TiMo7N8 [P3m1], neutral H interstitial, 32-atom cell, from the pure elements
functional: DFT-PBE
defect formation energy: 1.90 eV

BeZn2SSe2 [P3m1, No. 156], (11-20) surface plane, film 5.7 angstroms in thickness
functional: DFT-PBEsol
electron affinity: 3.94 eV

Cu3Au-type PtNi3
functional: DFT (LDA)
density of states N(E) averaged over approximately EF ± 0.4 eV: 1.553 states/eV per atom
spin polarization ratio near the Fermi energy: -48.05 %
largest local magnetic moment (spin contribution): 0.642 μB

TiPdSi2 [Pmc21, No. 26], neutral Ti-site vacancy, 32-atom supercell
functional: DFT (r2SCAN)
density of states N(E) averaged over approximately EF ± 0.4 eV: 0.423 states/eV per atom

Lu2TaNbO8 [P2, No. 3], N on the O site (site 1 of 4), substituted fraction x = 1/16
functional: DFT (r2SCAN)
computed maximum gap around the Fermi energy: 2.123 eV
computed energy gap between occupied and unoccupied states: 1.249 eV

YPtSb [F-43m]
functional: DFT (LDA)
remark: doubtful: the gap is so narrow that the bands may be crossed or inverted
computed smallest valence-to-conduction band gap at the same k-point: 0.096 eV
observed: band gap 0.16 eV (high-temperature resistivity)

CrSi2 [P6422], neutral Si-on-Cr antisite, 27-atom cell, Cr-rich
functional: DFT (LDA)
remark: doubtful: it includes the strain energy of another functional's geometry
defect formation energy: 5.07 eV

W4S5Se3 [P3m1, No. 156]
functional: DFT (LDA)
computed maximum gap around the Fermi energy: 0.441 eV
computed energy gap between occupied and unoccupied states: 0.441 eV